Computed values

Cs2CuAlBr6 (space group P4/mmm) by revPBE -> D(E) averaged from about 0.2 eV below to about 0.2 eV above E_F 0.115 states/eV per atom
TiVSi2 (space group Cmmm), at 12 GPa by PET-MAD-S 1.6 (machine-learned potential) -> volume 12.6 Å³ per atom
4H-carborundum, +0.5% biaxial strain in the (0001) plane by DFT (LDA) -> volume 10.2 Å³ per atom; vs lab value: unstrained SiC (24-layer polytype, R3m): volume 10.37 Å³/atom (diffraction)
monoclinic AlCr5Fe6O16 (space group Cm) by DFT (r2SCAN) -> maximum atom-resolved spin moment 4.020 μB
Cd2AsBr (space group P3m1), on the lattice of Cd2AsCl by AM05 (remark: without LO-TO splitting) -> highest Γ-point phonon frequency 220 cm⁻¹
K4TiCO6 (space group C2) by DFT (r2SCAN) -> volume 16.5 Å³ per atom
cubic silicon(IV) oxide (space group Fd-3m), at 1.5 GPa by PET-OMat-S (machine-learned potential) -> volume 17.1 Å³ per atom; vs lab value: SiO2 (Fd-3m) at ambient pressure: volume 15.04 Å³/atom (diffraction)
rhombohedral O6Sb2Sn (space group R3) by DFT (PBEsol) -> VRH shear modulus G 19.24 GPa, aggregate Young's modulus Y (VRH) 50.50 GPa, C11 72.89 GPa, C12 54.83 GPa, C13 2.70 GPa
tetragonal ordered CaZr0.5Ti0.5O3 (space group P4/mmm) by PW91 (remark: doubtful) -> effective mass of electrons 0.66 m₀
monoclinic BrPRu2S2 (space group P21), +2.25% biaxial strain in the (001) plane by DFT (LDA) (remark: doubtful: the average over energy may be far from the value at the Fermi level itself, and can even change the other way) -> D(E) averaged from about 0.4 eV below to about 0.4 eV above E_F 0.230 states/eV per atom
CaZn3O4 (space group R3m), -1.2% uniaxial strain along [11-20] by HSE06+D4 -> calculated minimum direct band gap 2.671 eV
Rb2Ni2Nb4O13 (space group C2/m) by PBE+U -> formation enthalpy -2.62 eV per atom
tetragonal C2In2Mn3Ru3 (space group P4mm) by MACE-MPA-0 (machine-learned potential) -> lowest q = 0 optical phonon frequency ν_opt (minus sign if imaginary) 74.07 cm⁻¹
CdZn4S5 (space group R3m), -2.4% biaxial strain in the (0001) plane by PET-OMAD-S (machine-learned potential) -> volume 19.6 Å³ per atom
monoclinic FeNiO4Sr (space group Cm) by DFT (r2SCAN) -> maximum atom-resolved spin moment 3.870 μB
ScRu2 (space group P63/mmc), +1.5% biaxial strain in the (10-10) plane by PET-OMat-S (machine-learned potential) -> energy relative to the unstrained structure 4.730 meV/atom, average in-plane stress (σ_xx + σ_yy)/2 (tensile > 0) 2.997 GPa
NiClBr, sheet by DFT (PBE) -> maximum atom-resolved spin moment 1.419 μB, average two-dimensional elastic modulus E_2D 44.98 N/m
orthorhombic CuLi2NiO4 (space group Imma) by SevenNet-0 (machine-learned potential) -> volume 9.0 Å³ per atom
MgPbO2, sheet, +1.5% biaxial strain in its plane by RPBE -> calculated minimum direct band gap 3.141 eV
SnSSe, sheet, +1.6% biaxial strain in its plane by PBE+rVV10L -> energy relative to the unstrained structure 5.164 meV/atom, mean normal membrane stress (tension positive) 1.236 N/m
rhombohedral GeMgO6Ti2 (space group R3), +1.5% biaxial strain in the (11-20) plane by DFT (PBEsol) -> volume 11.0 Å³ per atom
CsCl-type thallous bromide, on the lattice of TlI by DFT (PBEsol) -> average nearest-neighbor distance 3.576 Å, mean Br-site bond distance (CN = 8) 3.576 Å
trigonal CHfN2Ti2 (space group P3m1) by revPBE -> calculated band gap E_g 0.00 eV
marcasite-type osmium diantimonide by PET-OMat-S (machine-learned potential) (remark: without LO-TO splitting) -> highest Γ-point phonon frequency 226 cm⁻¹
Ta6WB7 (space group C2/m) by SCAN -> D(E) averaged from about 0.4 eV below to about 0.4 eV above E_F 0.214 states/eV per atom
NiAg2In (space group P3m1) by RPBE -> C13 61.85 GPa, C33 135.4 GPa, C44 30.13 GPa, Poisson's ratio from the Hill-averaged bulk and shear moduli 0.367, isotropic aggregate V_P 3.522 km s⁻¹, polycrystalline transverse sound velocity 1.612 km s⁻¹
rhombohedral As6Ga7P (space group R3), on the lattice of In7PAs6 by PBE0 (remark: doubtful: the run may have ended in a false, metastable or unconverged electronic or spin state) -> calculated band gap E_g 0.68 eV
ordered Hf0.5Ti0.5AsBr, 2D sheet, +4% biaxial strain in its plane by hybrid DFT (HSE06) -> calculated minimum direct band gap 2.385 eV
tetragonal ordered Hf0.25Zr0.75O2 (space group P-42m), -1% biaxial strain in the (110) plane by DFT (PBEsol) -> volume 10.9 Å³ per atom
trigonal titanium(IV) oxide (space group P3221) by SevenNet-l3i5 (machine-learned potential) -> volume 20.2 Å³ per atom; vs lab value: TiO2 (P42/mnm): volume 10.38 Å³/atom (diffraction)
monoclinic ordered Hf0.25Zr0.25Ti0.5S2 (space group P2/m) by optB88-vdW -> directionally averaged hole effective mass (harmonic mean) 0.617 m₀
trigonal ordered AlTe0.25Se0.5S0.25 (space group P3m1), +0.75% shear strain between [1-100] and [0001] by PBE+D3(BJ) -> energy relative to the unstrained structure 0.058 meV/atom, shear stress 0.073 GPa